With PBE, we obtain for Cu₃Li (I4/mmm, tetragonal) a mean density of states in a window of roughly ±0.2 eV centred on EF of 0.310 states/eV per atom and a mean Fermi velocity ⟨vF⟩ of 8.880 10⁵ m/s.

With LDA (VWN), we obtain for NbP₂Ta (Pmm2, orthorhombic) a mean density of states in a window of roughly ±0.2 eV centred on EF of 0.214 states/eV per atom.

With PBE, we obtain for PtNiGe2 (Pmc21) a longest Ni bond length in the first coordination shell of 2.541 angstrom.

Calculations on MoO₉Re₂ (P4/mmm, tetragonal) with MACE-MPA-0 (machine-learned potential) yield a volume of 13.8 Å³/atom.

With PBEsol, we obtain for InGaTe2 (I4/mcm) a formation energy of -0.26 eV/atom.

Calculations on MgO₆Si₂Zn (Cm, monoclinic) with PET-OMAD-S (machine-learned potential) yield a volume of 10.2 Å³/atom.

Calculations on Al₂ClP (Pmn2₁, orthorhombic) with MACE-MPA-0 (machine-learned potential) (remark: without LO-TO splitting) yield an ω_max(Γ) of 504 1/cm.

With PBEsol, we obtain for Ag₃AuSn₄ (C2/m, monoclinic) a mean density of states in a window of roughly ±0.2 eV centred on EF of 0.362 states/eV per atom.

With r2SCAN, we obtain for Pd₅SeTl (P4/mmm, tetragonal) a lowest optical phonon frequency at Γ (imaginary shown as negative) of 80.58 1/cm.

With LDA, we obtain for FeNbS₄ (P6̄m2, hexagonal) (remark: doubtful: it includes the strain energy of another functional's geometry) a formation energy of -0.86 eV/atom.

Calculations on CdO₂Zn (P3m1, trigonal) ((0001) biaxial strain, ε = -0.5%) with PBEsol yield an energy relative to the unstrained structure of 0.348 meV atom⁻¹ and a mean in-plane normal stress in the tension-positive convention of -0.673 GPa.

With PBEsol, we obtain for Cl₆LuSm (P6̄, hexagonal) a mass per unit volume of 4.835 g cm⁻³, a ⟨dNN⟩ of 2.774 angstrom, a lattice parameter a of 7.295 angstrom, a c lattice constant of 4.008 angstrom and an average Sm-site bond length (9 nearest neighbors) of 2.843 angstrom.

With PBE, we obtain for a freestanding sheet of AlAuSe₂ (strained +1.5% along both in-plane axes) an energy relative to the unstrained structure of 2.670 meV atom⁻¹ and a mean normal membrane stress (tension positive) of 0.664 N/m.

With PBEsol, we obtain for CdSSeZn (Pmm2, orthorhombic) a computed direct band gap of 0.899 eV. As measured, Cd0.5Zn0.5S0.5Se0.5 (wurtzite, P63mc) has a band gap of 2.43 eV (film, 300 K, optical transmission).

Calculations on AuO₆SbSn₂ (Pmm2, orthorhombic) with WC (remark: doubtful: it includes the strain energy of another functional's geometry) yield a formation energy of -0.99 eV/atom.

Calculations on a freestanding sheet of germanium monosulfide (in the GeSe lattice) with optB88-vdW yield a computed band gap of 1.75 eV.